{"formula": "YO2", "sg": "Immm", "xc": "PET-MAD-S 1.6 (machine-learned potential)", "average volume per atom [Å³/atom]": 13.6, "measured": "YO2 (P21/c): volume = 17.16 Å³/atom (diffraction)"}
{"formula": "Ir2PdAl3", "sg": "P4/mmm", "case": "on the lattice of Ir2PdGa3", "xc": "HSE12+SOC", "computed Eg [eV]": 0.00}
{"formula": "NbCu3", "sg": "Pm-3m", "xc": "HSE12", "computed Eg [eV]": 0.00}
{"formula": "BaSrBiVO6", "sg": "R3", "xc": "LC-ωPBE", "remark": "without LO-TO splitting", "ω_max(Γ) [1/cm]": 876}
{"formula": "ZrRu2Sn", "sg": "Fm-3m", "xc": "r2SCAN+SOC", "average volume per atom [Å³/atom]": 16.6}
{"formula": "InGaZnO4", "sg": "R3m", "case": "-1% biaxial strain in the (0001) plane", "xc": "HSE06", "computed Eg [eV]": 2.97, "measured": "unstrained InGaZnO4 (R-3m): band gap = 3.27 eV (powder, optical gap)"}
{"formula": "MgHe2TiF6", "sg": "Fm-3m", "xc": "PBEsol", "G_VRH [GPa]": 43.61, "VRH Young's modulus [GPa]": 111.3, "elastic stiffness constant C11 [GPa]": 199.3, "elastic stiffness constant C12 [GPa]": 24.80, "elastic stiffness constant C44 [GPa]": 26.33}
{"formula": "MgB2GeN4", "sg": "I-42m", "case": "-1.2% uniaxial strain along [100]", "xc": "PBEsol", "average volume per atom [Å³/atom]": 8.4}